Computed values

When FeS2 (Pa-3) is measured, a = 5.414 Å (single crystal, 143 K, single-crystal X-ray diffraction). pyrite FeS₂ was studied in r²SCAN0, where its unit cell dimension a equals 5.463 Å.
Experiment gives Cu2CsI3 (Cmcm) a = 10.505, b = 13.147, c = 6.072 Å (diffraction, on the paper's own axes). Within rVV10, Cu₂CsI₃ (Cmcm) is found to have a unit cell dimension a of 9.992 Å, a lattice parameter b of 13.138 Å and a c-axis lattice parameter of 6.387 Å.
In experiments on NbCu3S4 (P-43m), a = 5.5 Å (294 K, diffraction). Within B3LYP, sulvanite NbCu₃S₄ is found to have a unit cell dimension a of 5.683 Å.
Experimentally, VPbO3Cl (Pnma) has a = 10.058, b = 5.289, c = 7.187 Å (single crystal, 298 K, single-crystal X-ray diffraction, on the paper's own axes). Within HSE, VPbO₃Cl (Pnma) is found to have a unit cell dimension a of 10.524 Å, a lattice parameter b of 5.261 Å and a c-axis lattice parameter of 7.447 Å.
In the lab, Li2S (Fm-3m) shows a = 5.72 Å (anti-fluorite, 298 K). antifluorite Li₂S (Fm-3m) was studied in PBE+D3, where its unit cell dimension a equals 5.569 Å.
Experimentally, PtFe (P4/mmm) has a = 2.722, c = 3.7 Å (diffraction). fct PtFe was studied in BLYP, where its unit cell dimension a equals 2.780 Å and its c-axis lattice parameter equals 3.826 Å.
In experiments on V6O13 (C2/m), a = 11.922, b = 3.68, c = 10.138 Å (on the paper's own axes). Within PBE0, V₆O₁₃ (C2/m) is found to have a unit cell dimension a of 11.897 Å, a lattice parameter b of 3.638 Å, a c-axis lattice parameter of 10.169 Å and a beta of 100.95 deg.
scheelite-type GdLiF₄ was studied in optB88-vdW, where its unit cell dimension a equals 5.228 Å and its c-axis lattice parameter equals 11.012 Å.
In the lab, CsTa3O6(SeO3)2 (P-3m1) shows a = 5.515, c = 10.571 Å (293 K, diffraction). CsTa3O6(SeO3)2 (P-3m1) was studied in r²SCAN+rVV10, where its unit cell dimension a equals 5.542 Å and its c-axis lattice parameter equals 10.378 Å.
As measured, BiOI (P4/nmm) has a = 3.985, c = 9.129 Å (PbFCl type). Within MS2, tetragonal BiOI is found to have a unit cell dimension a of 3.989 Å and a c-axis lattice parameter of 9.654 Å.
In the lab, CoHf (Pm-3m) shows a = 3.164 Å (diffraction). Within r²SCAN, B2 CoHf (Pm-3m) is found to have a unit cell dimension a of 3.169 Å.
Experimentally, PbCsI3 (Pnma) has a = 10.434, b = 4.79, c = 17.761 Å (293 K, diffraction, on the paper's own axes). Within r²SCAN0, γ-PbCsI₃ is found to have a unit cell dimension a of 9.042 Å, a lattice parameter b of 12.534 Å and a c-axis lattice parameter of 8.546 Å.
Experiment gives Pd3Si (Pnma) a = 5.735, b = 7.555, c = 5.26 Å (diffraction, on the paper's own axes). Fe3C-type Pd₃Si was studied in LAK, where its unit cell dimension a equals 6.044 Å, its lattice parameter b equals 7.690 Å and its c-axis lattice parameter equals 5.310 Å.
In experiments on IrSc (Pm-3m), a = 3.205 Å (CsCl type). B2 IrSc was studied in HSEsol, where its unit cell dimension a equals 3.180 Å.
In experiments on Mn2P2O7 (C2/m), a = 6.62, b = 8.578, c = 4.538 Å (powder, 296 K, X-ray diffraction, on the paper's own axes). Within GGA-PBEsol, thortveitite-type Mn₂P₂O₇ is found to have a unit cell dimension a of 6.617 Å, a lattice parameter b of 8.514 Å, a c-axis lattice parameter of 4.549 Å and a beta of 102.87 deg.
Experiment gives RbAg2SbS4 (P3221) a = 6.63, c = 16.7 Å (crystal structure determination). RbAg2SbS4 (P3221) was studied in vdW-DF-cx, where its unit cell dimension a equals 6.598 Å and its c-axis lattice parameter equals 16.588 Å.
Within r²SCAN, Mo₂K₂O₇ (P-1) is found to have a unit cell dimension a of 6.979 Å, a lattice parameter b of 7.244 Å, a c-axis lattice parameter of 7.560 Å, a unit-cell parameter α of 82.08 deg, a beta of 68.34 deg and a lattice angle γ of 85.66 deg.
Experimentally, CaAl2Si2O7(OH)2·H2O (Cmcm) has a = 5.854, b = 8.797, c = 13.139 Å (diffraction, on the paper's own axes). CaAl₂Si₂O₇(OH)₂·H₂O (Cmcm) was studied in r²SCAN, where its unit cell dimension a equals 5.817 Å, its lattice parameter b equals 8.822 Å and its c-axis lattice parameter equals 13.129 Å.
In experiments on Zr5Pb3 (P63/mcm), a = 8.529, c = 5.852 Å (diffraction). Within vdW-DF-cx, Zr5Pb3 (P63/mcm) is found to have a unit cell dimension a of 8.559 Å and a c-axis lattice parameter of 5.802 Å.
Experiment gives ZnBr2 (I41/acd) a = 11.389, c = 21.773 Å (diffraction). ZnBr2 (I41/acd) was studied in r²SCAN-L, where its unit cell dimension a equals 11.650 Å and its c-axis lattice parameter equals 21.695 Å.
Experiment gives La2O2S (P-3m1) a = 4.062, c = 6.943 Å (hexagonal). Within revPBE+D3, hexagonal La₂O₂S is found to have a unit cell dimension a of 4.030 Å and a c-axis lattice parameter of 6.901 Å.
Measurements on CrSc3O6 (R-3) find a = 8.82, c = 10.22 Å. CrSc₃O₆ (R-3) was studied in r²SCAN, where its unit cell dimension a equals 8.771 Å and its c-axis lattice parameter equals 10.213 Å.
CsBa2SnS4Cl (P21/c) was studied in B3LYP, where its unit cell dimension a equals 10.139 Å, its lattice parameter b equals 9.124 Å, its c-axis lattice parameter equals 13.002 Å and its beta equals 91.27 deg.
In experiments on HfB2 (P6/mmm), a = 3.142, c = 3.476 Å (hexagonal). Within r²SCAN-L, AlB2-type HfB₂ is found to have a unit cell dimension a of 3.136 Å and a c-axis lattice parameter of 3.504 Å.